Computed values

HSE06+D3 run on monoclinic HgSn7(SCN)8F8 (space group Cm, No. 8) finished: V/N = 19 A^3/atom
HSE run on AgZn2AlSe4 (space group I-42m) finished: V/N = 24 A^3/atom
r²SCAN run on TaW7 (space group P4/mmm) finished: V/N = 16 A^3/atom
r²SCAN+U run on monoclinic Sr2NiTeO6 (space group P2_1/c, No. 14) finished: V/N = 12 A^3/atom; vs expt.: Sr2NiTeO6 (C2/m): volume = 12.34 Å³/atom (diffraction)
r²SCAN run on Ru2Be2Al (space group I4/mmm) finished: V/N = 11 A^3/atom
r²SCAN run on triclinic barium tin iridium oxide Ba4Sn11IrO16 (space group P1, No. 1) finished: V/N = 19 A^3/atom
r²SCAN run on triclinic Na7Sr8Mn8FeH48 (space group P1, No. 1) finished: V/N = 11 A^3/atom
r²SCAN+rVV10 run on orthorhombic tin sulfide Sn3S (space group Pmm2, No. 25) finished: V/N = 26 A^3/atom
r²SCAN+rVV10 run on orthorhombic scandium tantalum nitride Sc2TaN3 (space group Pnma, No. 62) finished: V/N = 11 A^3/atom
r²SCAN0 run on cubic ordered Hf0.875Ti0.125O2 (space group Fm-3m, No. 225) finished: V/N = 10 A^3/atom
r²SCAN run on monoclinic Sr7CaMn4Ge8O4S24 (space group Cm, No. 8) finished: V/N = 23 A^3/atom
r²SCAN run on orthorhombic K3SbS4 (space group Cmc2_1, No. 36) finished: V/N = 29 A^3/atom; vs expt.: volume = 29.12 Å³/atom (diffraction)
r²SCAN run on orthorhombic RuB2 finished: V/N = 9 A^3/atom; vs expt.: volume = 8.97 Å³/atom (diffraction)
r²SCAN run on orthorhombic hafnium iron silicide HfFeSi (space group Pnma, No. 62) finished: V/N = 15 A^3/atom
r²SCAN run on triclinic NiAl24B7N32 (space group P1, No. 1) finished: V/N = 10 A^3/atom
r²SCAN+rVV10 run on monoclinic yttrium rhodium silicide Y2RhSi2 (space group C2/m, No. 12), no spin finished: V/N = 19 A^3/atom
r²SCAN run on hexagonal hafnium silicide Hf2Si (space group P6_3/mmc, No. 194) finished: V/N = 18 A^3/atom
r²SCAN run on orthorhombic calcium zinc silicide Ca2Zn5Si (space group Amm2, No. 38) finished: V/N = 18 A^3/atom
r²SCAN+rVV10 run on Hf4C3O (space group Cmmm) finished: V/N = 12 A^3/atom
HSEsol run on AlGe26Te27 (space group Fm-3m) finished: V/N = 26 A^3/atom
r²SCAN run on rhombohedral intermetallic Gd2LuNi9 (space group R3m, No. 160) finished: V/N = 14 A^3/atom
r²SCAN run on Pt17Zn4Sb2Cl (space group P4mm), no spin finished: V/N = 16 A^3/atom
r²SCAN+U run on YMoF6 (space group R-3) finished: V/N = 18 A^3/atom
GGA-PBEsol run on cubic mercury telluride HgTe (space group F-43m, No. 216) finished: V/N = 34 A^3/atom; vs expt.: volume = 33.70 Å³/atom (diffraction)